Computed values

DFT (PBE) gives SnCdCa in P$\bar{6}$2m, no. 189 a density of states within about 0.2 eV of the Fermi energy of 0.142 states/eV per atom.

DFT (PBE) gives Pb$_2$Mo in P6$_2$22, no. 180 a heat of formation of 0.7 eV/atom.

SevenNet-0 (machine-learned potential) gives InAlO$_3$ in R$\bar{3}$c, no. 167 an elastic stiffness constant C$_{44}$ of 71.21 GPa, a Poisson's ratio from the Hill-averaged bulk and shear moduli of 0.344, a longitudinal acoustic velocity (polycrystalline average) of 6.417 km s⁻¹, a transverse acoustic velocity v$_T$ in polycrystalline form of 3.129 km s⁻¹ and a Debye characteristic temperature from elastic data of 480.6 K.

HSE06 hybrid DFT predicts that a free-standing 2D crystal of GeS (on the lattice of GeSe) has a valence band maximum below the vacuum level of 5.4 eV.

MACE-MPA-0 (machine-learned potential) gives 4H-Si a volume of 20 A^3/atom. Measurements on Si (Fd-3m) find a volume of 20.02 Å³/atom (diffraction).

r2SCAN meta-GGA predicts that ordered Na$_{0.5}$Li$_{0.5}$MgF$_3$ in Amm2, no. 38 (+2% biaxial strain in the (100) plane, other dimensions held) has a computed lowest direct bandgap of 7.901 eV.

MACE-MPA-0+D3(BJ) (machine-learned potential) predicts that B$_3$P$_2$As in I$\bar{4}$m2, no. 119 (+1% uniaxial strain along [100]) has a volume of 12 A^3/atom.

r2SCAN meta-GGA predicts that S in Pm-3m has a volume of 17 A^3/atom. In the lab, S (Fddd) shows a volume of 25.76 Å³/atom (298 K, diffraction).

PBE+D3(BJ) predicts that a free-standing 2D crystal of ZnMg$_2$Cl$_6$ has a conduction band minimum below the vacuum level of 2.7 eV.

DFT (PBEsol) predicts that L12 SnPt$_3$ in Pm$\bar{3}$m, no. 221 has a density of states within about 0.2 eV of the Fermi energy of 0.294 states/eV per atom and a ⟨v$_F$⟩ of 3.123 10⁵ m/s.

DFT-LDA predicts that ordered Ge$_{0.875}$Si$_{0.125}$ in Pmm2, no. 25 (+3% biaxial strain in the (100) plane) has a volume of 23 A^3/atom.

HSEsol gives TiO2-II in Pbcn (-1.5% biaxial strain in the (001) plane) a computed energy band gap of 4.0 eV. Experimentally, TiO2 (Pbcn) has a band gap of 3.18 eV (powder, nanostructure, valence-loss EELS and UV-VIS diffuse reflectance).